r²SCAN run on orthorhombic BaAg (space group Pnma, orthorhombic) finished: a-axis lattice constant = 8.738 Å, unit-cell edge length b = 4.971 Å, cell length c = 6.640 Å, crystal density = 5.646 g/cc, average nearest-neighbor distance ⟨dNN⟩ = 3.207 Å, closest atom–atom distance = 2.961 Å; vs experiment: a = 8.657, b = 4.982, c = 6.651 Å (diffraction, on the paper's own axes), density = 5.68 g/cm³ (FeB type, X-ray diffraction)